Simulation summary

## HfRuRhIn intermetallic (P-43m), +3% biaxial strain in the (111) plane
PET-OMAD-S (machine-learned potential) results
volume per atom: 16.9 Å³ per atom

## Sr4TeSe3 (P4/mmm)
DFT (r2SCAN) results
volume per atom: 32.7 Å³ per atom

## calcium gadolinium selenide (CaGd3Se4) (Cmmm)
DFT (r2SCAN) results
remark: not the ground state
volume per atom: 24.9 Å³ per atom

## ordered SnS1.5Te0.5 (P3m1)
DFT (LDA) results
volume per atom: 23.6 Å³ per atom

## CoSn4 intermetallic (P4/nbm), +0.5% biaxial strain in the (001) plane
hybrid DFT (HSE06) results
volume per atom: 21.9 Å³ per atom

## SnGeSSe3 (P3m1)
BEEF-vdW results
volume per atom: 26.6 Å³ per atom

## Co2N (Pbcn)
DFT (r2SCAN) results
volume per atom: 8.9 Å³ per atom
lab value: Co2N (Pnnm): volume 9.52 Å³/atom (diffraction)

## CsRbK2Sr4Bi4 (I4mm), -1.6% biaxial strain in the (001) plane
DFT (r2SCAN) results
volume per atom: 47.0 Å³ per atom

## CsAuTeSe2 (C2/c)
HSE12 results
volume per atom: 37.4 Å³ per atom

## NiRh2Al3 intermetallic (P-3m1)
PET-OMat-S (machine-learned potential) results
volume per atom: 13.1 Å³ per atom

## CsCl-type PbSe, at 6 GPa
MS-B86bl results
volume per atom: 24.1 Å³ per atom
lab value: PbSe (Fm-3m) at ambient pressure: volume 28.45 Å³/atom (120 K, diffraction)

## Sc4GaC2Pb (P-6m2)
r2SCAN-L results
volume per atom: 17.9 Å³ per atom

## BeMg3Se2Te2 (Pmm2)
DFT (r2SCAN) results
volume per atom: 27.1 Å³ per atom

## uranium bismuth oxide (UBi2O6) (P-3m1), +1.5% biaxial strain in the (0001) plane
DFT (r2SCAN) results
volume per atom: 14.1 Å³ per atom

## SbF3 (P63), at 4 GPa
r2SCAN+D3(BJ) results
volume per atom: 14.0 Å³ per atom
lab value: SbF3 (Ama2) at ambient pressure: volume 16.76 Å³/atom (diffraction)

## B3 BeS, +1% biaxial strain in the (001) plane
vdW-DF3-opt2 results
volume per atom: 14.5 Å³ per atom

## tantalum scandium sulfide (Ta3Sc2S6) (R32)
PET-MAD-S 1.6 (machine-learned potential) results
volume per atom: 17.7 Å³ per atom

## FeSi-type PtAl
PET-OMat-S (machine-learned potential) results
volume per atom: 14.8 Å³ per atom

## Mg2Zn2STe3 (R3m)
DFT-PBEsol results
volume per atom: 28.0 Å³ per atom

## Ti6Fe7 intermetallic (R-3m)
DFT-PBEsol results
volume per atom: 12.7 Å³ per atom

## silver gallium telluride (Ag3GaTe4) (I-42m)
DFT-PBEsol results
volume per atom: 29.8 Å³ per atom

## Ga2S2Te (I41md), +0.5% uniaxial strain along [100]
DFT (r2SCAN) results
volume per atom: 26.1 Å³ per atom

## CsBiS2 (R3m)
DFT (r2SCAN) results
volume per atom: 30.8 Å³ per atom

## CoCN2 (P63/mmc)
r2SCAN-L results
volume per atom: 8.9 Å³ per atom